compound  symmetry  method  theoretical E$_{g}$^dir [eV]  lab value
Zn2NiCo2Se5  C2221  DFT (r2SCAN)  0.49  -
Ba2ZnWO6  Fm-3m  hybrid DFT (HSE06)  4.56  -
wurtzite LiF  P63mc  hybrid DFT (HSE06)  10.02  LiF (Fm-3m): band gap 13.6 eV (direct, at zone centre)
LuZnPO  R-3m, #166  hybrid DFT (HSE06)  1.85  -
zinc-blende lithium chloride  -  hybrid DFT (HSE06)  7.38  LiCl (rock salt, Fm-3m): band gap 9.4 eV (mostly low-temperature values)
chromic oxide (Cr$_{2}$O$_{3}$)  R-3c, #167  r2SCAN+U  3.10  Cr2O3 (corundum, R-3c): smallest direct gap 3.2 eV (film, 300 K, UV-Vis-IR absorption)
Ba$_{2}$InO$_{3}$Br  P4/nmm, #129  hybrid DFT (HSE06)  3.80  -
Lu$_{3}$Zn$_{2}$P$_{3}$O$_{2}$  P3m1, #156  hybrid DFT (HSE06)  1.95  -
Cr$_{3}$MoO$_{6}$  R-3, #148  r2SCAN+U  2.71  -
BaCaSiO$_{4}$  I-4, #82  hybrid DFT (HSE06)  5.91  -
CaZnOSe  P6$_{3}$mc, #186  hybrid DFT (HSE06)  3.24  -